crystal, space group, system, theory, remark, magnetic moment [μ_B/atom], measured
cobalt(II) oxide, "Cmc2_1, #36", -, HSE06, doubtful: it relaxed to a cell whose proportions differ from the given one's by over 8%, 0.00, -
lithium iron bromide (LiFeBr4), "I-4, #82", same cell size and shape as LiFeCl4, PBEsol+U, -, 0.83, -
intermetallic Ta2IrCo3, "R-3m, #166", -, LDA, -, 0.28, -
indium manganese zinc fluoride (In2MnZnF6), "Fm-3m, #225", "(110) biaxial strain, ε = +2%", PBEsol+U, -, 0.50, -
intermetallic HfTiMoCo, "P4mm, #99", same cell size and shape as HfTiMoPt, PBEsol, -, 0.08, -
intermetallic PdNi2Al, "P4/mmm, #123", -, r2SCAN, -, 0.21, -
intermetallic Mn2FeAl3, "P4/mmm, #123", under +4.5% shear between [001] and [110], optB86b-vdW, -, 0.69, -
Cd3Mn3Se4Te2, "P3m1, #156", -, HSE06, not the ground state, 1.25, -
Heusler MnPd2Ge, Fm-3m, -, r2SCAN+rVV10, -, 1.07, saturation moment per atom 0.8 μB
intermetallic Mn2CoGa, "F-43m, #216", "+3.6% biaxial strain in (001), no Poisson relaxation", mBEEF, -, 2.06, "unstrained Mn2CoGa (F-43m): saturation moment per atom 0.505 μB (polycrystal, SQUID magnetometry at 5 K in 5 T)"
intermetallic MnCoNi4, "Pmm2, #25", under 20 GPa, HSE06, -, 1.47, -
intermetallic Nb3FeRh2, "P4/mmm, #123", -, PBEsol, -, 0.08, -
intermetallic IrCo7, "Fm-3m, #225", same cell size and shape as IrRh7, r2SCAN, -, 1.87, -
intermetallic HfMnAu4, "P4/mmm, #123", under 4 GPa, PBEsol, -, 0.66, -
F5MoNa2O, "I4mm, #107", -, LDA+U+SOC, -, 0.11, -
zinc chromium fluoride (ZnCrF6), "R-3, #148", -, PBEsol, -, 0.25, -
copper niobium oxide (Cu3Nb2O8), "P-1, #2", -, HSE12s, not the ground state, 0.23, -
dicesium hexachloroplutonate, "P-3m1, #164", -, SCAN+rVV10, -, 0.44, -
Hg2MnS2Se2Zn, "Cm, #8", -, PBEsol, not the ground state, 0.62, -
manganese cobalt germanide (Mn2CoGe), "F-43m, #216", uniaxial strain ε = +0.75% along [001], PBEsol, doubtful, 0.75, "unstrained Mn2CoGe (F-43m): saturation moment per atom 0.7475 μB (polycrystal, 5 K, SQUID)"
intermetallic Mo3Rh2Co, "P-6m2, #187", under 2 GPa, PBEsol+SOC, -, 0.07, -
intermetallic CoNi2In2, "P3m1, #156", -, PBEsol, -, 0.23, -
intermetallic VNb2Pt, "P4_2/mmc, #131", -, LDA, -, 0.00, -
intermetallic MoFe5, "C2/m, #12", same cell size and shape as MoCr5, PBEsol, -, 1.71, -